DFT results

DFT-PBE gives W4Ni2B (space group Fd-3m) a maximum spin magnetic moment on a single atom of 0.000 μ_B.
In the lab, unstrained La2NiO4 (P42/ncm) shows an ordered moment of 1.7 μB (for Ni, roughly). DFT-PBE gives La2NiO4 (space group Fmmm) (sheared by +4.5% between the [110] and [001] axes) a maximum spin magnetic moment on a single atom of 1.260 μ_B, an E(ε) − E(0) of 5.431 meV atom⁻¹ and a shear stress τ of 2.851 GPa.
DFT-PBEsol gives Mn2PI (space group R-3m) a maximum spin magnetic moment on a single atom of 3.603 μ_B.
DFT-r2SCAN predicts that Sr3Ca3V5O15 (space group P1) has a maximum spin magnetic moment on a single atom of 1.520 μ_B.